Calculations on MoCuLi2NaSe4 (P-42m, No. 111) with rVV10 (remark: not the ground state) yield a maximum spin magnetic moment on a single atom of 1.406 μB.

With DFT-HSE06, we obtain for Fe2TiO4 (Fd-3m) a maximum spin magnetic moment on a single atom of 3.443 μB. Experimentally, Fe2TiO4 (phase not stated) has an ordered moment of 4.2 μB (for Fe, 4.2 K).

With DFT-r2SCAN, we obtain for NiMgNa2F7 (Imma, No. 74) a maximum spin magnetic moment on a single atom of 1.000 μB.

Calculations on PdIrFe2 (P4/mmm, No. 123) with revPBE yield a maximum spin magnetic moment on a single atom of 2.934 μB.

Calculations on CoAgP2O7 (P21, No. 4) with PBE+U yield a maximum spin magnetic moment on a single atom of 2.770 μB.

With DFT-r2SCAN, we obtain for a 2D sheet of MnBr2 a maximum spin magnetic moment on a single atom of 4.523 μB.

With DFT-PBEsol, we obtain for CuAlCr4S8 (F-43m) (+1.5% biaxial strain in the (001) plane, other dimensions held) a maximum spin magnetic moment on a single atom of 3.079 μB. Experimentally, unstrained CuAlCr4S8 (F-43m) has an ordered moment of 2.2 μB (for Cr, 2 K, powder neutron diffraction).

With DFT-PBEsol, we obtain for Re2GaCsO6 (P4/mmm, No. 123) (under biaxial strain of -3% in the (001) plane, other dimensions fixed) (remark: doubtful) a maximum spin magnetic moment on a single atom of 0.224 μB and an energy difference ΔE with respect to the unstrained lattice of 35.17 meV per atom.

Calculations on Co21Re2B6 (Fm-3m, No. 225) with DFT-PBE yield a maximum spin magnetic moment on a single atom of 1.710 μB.

With HSE03, we obtain for FeOCl (P2/c, No. 13) (-1.5% axial strain in the [100] direction) a maximum spin magnetic moment on a single atom of 3.884 μB.

Calculations on CoAg6O4 (P63mc, No. 186) with DFT-r2SCAN yield a maximum spin magnetic moment on a single atom of 2.620 μB.

With DFT-PBE, we obtain for MnHfSi (Pnma, No. 62) a maximum spin magnetic moment on a single atom of 1.670 μB.

Calculations on MnSe (Cmc21, No. 36) (+1% axial strain in the [010] direction) with DFT-PBEsol yield a maximum spin magnetic moment on a single atom of 3.923 μB, an energy difference ΔE with respect to the unstrained lattice of 0.130 meV per atom and a uniaxial stress σ (positive in tension) of 0.286 GPa.

Calculations on Ti2NiCoO6 (R3, No. 146) (+1% axial strain in the [0001] direction) with DFT-PBEsol yield a maximum spin magnetic moment on a single atom of 2.501 μB, an energy difference ΔE with respect to the unstrained lattice of 0.518 meV per atom, a uniaxial stress σ (positive in tension) of 1.976 GPa, an electronic DOS in a window of about ±0.2 eV centered on the Fermi energy of 0.697 states/eV per atom and a spin polarization around the Fermi energy of -100 %.

With DFT-r2SCAN, we obtain for GaFeNaF6 (P321, No. 150) a maximum spin magnetic moment on a single atom of 3.720 μB.

Calculations on CuK2F4 (P21/c, No. 14) with DFT-PBE yield a maximum spin magnetic moment on a single atom of 0.680 μB.